{"formula": "clinopyroxene MgGeO3", "xc": "HSE", "calculated smallest direct gap [eV]": 4.453, "measured": "MgGeO3 (Pbca): optical gap = 5.68 eV (polycrystal, 295 K, diffuse reflectance)"}
{"formula": "rock-salt YAs", "sg": "Fm-3m", "xc": "MACE-MPA-0 (machine-learned potential)", "atomic volume [Å^3/atom]": 25, "measured": "volume = 24.21 Å³/atom (diffraction)"}
{"formula": "HfNbO4 (hafnium niobium oxide)", "sg": "#119", "xc": "GGA-PBEsol", "density of electronic states g(E) within roughly 0.2 eV on either side of the Fermi level [states/eV per atom]": 0.712}
{"formula": "NbW intermetallic", "sg": "#221", "xc": "GGA-PBEsol", "calculated energy gap [eV]": 0.0}
{"formula": "Sn2Si3C4Ge", "sg": "#8", "xc": "AM05", "remark": "doubtful", "density of electronic states g(E) within roughly 0.4 eV on either side of the Fermi level [states/eV per atom]": 0.168}
{"formula": "Ca2GeO4", "sg": "#14", "case": "N incorporated on the O sublattice (site 2 of 4), 1 of 16 replaced", "xc": "GGA-PBEsol", "energy of substitution [eV]": 5.3}
{"formula": "Ca4PAsI2", "sg": "#12", "case": "(010) slab, t_film = 4.4 Å", "xc": "GGA-PBE", "electron affinity (EA) [eV]": 2.5}
{"formula": "Bi2Se3", "case": "Sb substituting for Se (3-fold site) in a sheet, 16.7% Sb", "xc": "r2SCAN+rVV10", "calculated gap between the highest occupied and lowest unoccupied levels [eV]": 0.000}
{"formula": "MgI2O6", "sg": "#4", "case": "F incorporated on the O sublattice (site 1 of 6), dopant: F, 4.17%", "xc": "GGA-PBE", "remark": "doubtful", "maximum atom-resolved spin moment [μ_B]": 0.382}
{"formula": "SnGe2SeTe2", "sg": "P3m1", "case": "neutral Ge vacancy (6-fold site), 24-atom cell", "xc": "GGA-PBE", "average outward relaxation of the first-neighbor shell around the defect [angstrom]": 0.028, "greatest distance moved by any host atom [angstrom]": 0.497}
{"formula": "ZnInAlS4 (zinc indium aluminum sulfide)", "sg": "#82", "xc": "DFT-LDA", "length of lattice vector a [angstrom]": 5.214, "length of lattice vector c [angstrom]": 10.82}
{"formula": "LiAlSi (lithium aluminum silicide)", "sg": "#129", "case": "(001) slab, t_film = 19.9 Å", "xc": "r2SCAN+D3(BJ)", "remark": "doubtful: it includes the strain energy of another functional's geometry", "surface energy [J m-2]": 0.6}